How well do first-principles methods describe C8H10CdK2N2 (C2/c)?

Volume: measured: 14.43 Å³/atom (170 K, diffraction) | calculated: r2SCAN+rVV10 13.44 Å³/atom